Computed values

According to DFT-PBEsol, gallium aluminum nitride (GaAl<sub>3</sub>N<sub>4</sub>) (space group R3m) has a volume of 10.7 Å³ per atom.

According to r²SCANh, La6IrO12 (space group R-3) (+0.8% uniaxial strain along [0001]) has a volume of 16.0 Å³ per atom.

When SnSe2 (P-3m1) is measured, the volume is 25.73 Å³/atom (diffraction). According to CHGNet 0.3.0+D3(BJ) (machine-learned potential), CdI2-type SnSe<sub>2</sub> (remark: doubtful: it relaxed to a cell whose proportions differ from the given one's by over 8%) has a volume of 24.5 Å³ per atom.

As measured, unstrained GeTe (Fm-3m) has a volume of 27.27 Å³/atom (diffraction). According to MACE-MPA-0 (machine-learned potential), α-GeTe ([1-100] axis strained uniaxially by -1%) has a volume of 28.5 Å³ per atom.

According to PET-OMat-S (machine-learned potential), AuSnBi intermetallic (space group P3m1) has a volume of 27.5 Å³ per atom.

At the DFT-PBEsol level, Cd2SnSe2S2 (space group Fmm2) shows a volume of 27.2 Å³ per atom.

At the MACE-MPA-0 (machine-learned potential) level, Mg<sub>4</sub>SnSiO<sub>8</sub> (space group I-4) shows a volume of 12.9 Å³ per atom.

At the PET-OMat-S (machine-learned potential) level, SrZrSO6 (space group P312) shows a volume of 13.5 Å³ per atom.

At the HSE06+D3 level, Cl<sub>3</sub>F (space group Cmc2<sub>1</sub>) (under 6 GPa pressure) shows a volume of 19.0 Å³ per atom.

At the DFT-PBEsol level, hafnium molybdenum niobium germanide (HfMoNb<sub>2</sub>Ge<sub>2</sub>) (space group I4mm) shows a volume of 17.0 Å³ per atom.

According to MACE-MPA-0 (machine-learned potential), tantalum hafnium molybdenum phosphide (Ta<sub>2</sub>HfMoP<sub>4</sub>) (space group Pmm2) has a volume of 15.4 Å³ per atom.

According to hybrid DFT (HSE06), TlCdInBr6 (space group P312) has a volume of 36.0 Å³ per atom.

According to hybrid DFT (HSE06), iron gold fluoride (FeAuF<sub>6</sub>) (space group R-3) (ε<sub>biax</sub> = -0.8% in the (10-10) plane) has a volume of 14.4 Å³ per atom.

According to hybrid DFT (HSE06), PdCd<sub>2</sub>Au intermetallic (space group Fmmm) (remark: doubtful: it relaxed to a cell whose proportions differ from the given one's by over 8%) has a volume of 18.0 Å³ per atom.

At the hybrid DFT (HSE06) level, Ga<sub>4</sub>PSb<sub>3</sub> (space group Cm) (ε<sub>biax</sub> = -2.4% in the (001) plane) shows a volume of 25.8 Å³ per atom.

According to hybrid DFT (HSE06), InFeF6 (space group P-1) has a volume of 15.0 Å³ per atom.